Calculated properties

crystal & symmetry & system & theory & remark & result & experiment \\
\hline
ordered Hg$_{0.25}$Zn$_{0.75}$S$_{0.25}$Te$_{0.75}$ & R3m, no. 160 & - & HISS & - & calculated bandgap energy 0.87 eV & - \\
AlFe$_3$ & Fm$\bar{3}$m, no. 225 & - & DFT-LDA & - & D(E) averaged from about 0.2 eV below to about 0.2 eV above E$_F$ 0.951 states/eV per atom; average v$_F$ 2.392 10⁵ m/s; spin polarisation of the electronic states near the Fermi level -52.75 %; largest local magnetic moment (spin contribution) 2.430 μB & ordered moment = 1.46 μB (for Fe, Fe II site, average) \\
MnW$_3$Ta$_2$ & R$\bar{3}$m, no. 166 & - & GGA-PBEsol & - & bulk modulus K 261 GPa & - \\
WMgS$_4$ & P2/c, no. 13 & -4.5% biaxial (100) strain at constant perpendicular cell length & PET-MAD-S 1.6 (machine-learned potential) & - & E$_{strained}$ − E$_{unstrained}$ 50.80 meV/atom; average in-plane normal stress (+ tensile, − compressive) -9.937 GPa & - \\
Al$_2$InZnSr & Imm2, no. 44 & - & r2SCAN meta-GGA & - & mean atomic volume 22.6 Å³ per atom & - \\
Cd2Be2SSe3 & P3m1 & - & TM & - & E$_f$ -0.59 eV/atom & - \\
HfSn2 & I4/mcm & - & r2SCAN meta-GGA & - & E$_f$ -0.13 eV/atom & - \\
Sb$_3$S$_2$ & I4/mmm, no. 139 & - & HSE06 hybrid DFT & - & D(E) averaged from about 0.2 eV below to about 0.2 eV above E$_F$ 0.269 states/eV per atom & - \\
AgGaGeSe4 & I-4 & +2.4% uniaxial strain along [100] & GGA-PBEsol & doubtful & static dielectric constant ε$_0$ 12.3 & - \\
TiTa$_2$B$_6$ & P6/mmm, no. 191 & - & rev-vdW-DF2 & doubtful: it includes the strain energy of another functional's geometry & E$_f$ -0.85 eV/atom & - \\
InGaAl2P2Sb2 & P2 & +1.2% biaxial strain in the (001) plane & GLLB-SC & - & calculated bandgap energy 0.75 eV & - \\
BaB$_2$HfO$_6$ & R$\bar{3}$, no. 148 & - & AK13 & doubtful & m$_h$* (harmonic average over directions) 5.651 mₑ & - \\
TiTaCN & R3m, no. 160 & - & SevenNet-0 (machine-learned potential) & - & mean atomic volume 10.5 Å³ per atom & - \\
BaNiO2 & Cmcm & +1.2% shear strain between [001] and [010] & rigid-ion Morse (force field) & doubtful: it relaxed to a cell whose proportions differ from the given one's by over 8% & E$_{strained}$ − E$_{unstrained}$ 0.249 meV/atom; tangential stress 0.390 GPa & - \\
TaNi2Al & Fm-3m & - & EAM (force field) & - & mean atomic volume 13.7 Å³ per atom & - \\
chalcopyrite AlAgS$_2$ & - & at p = 0.5 GPa & OFR2 & - & mean atomic volume 20.7 Å³ per atom & AlAgS2 (I-42d) at ambient pressure: volume = 20.80 Å³/atom (diffraction) \\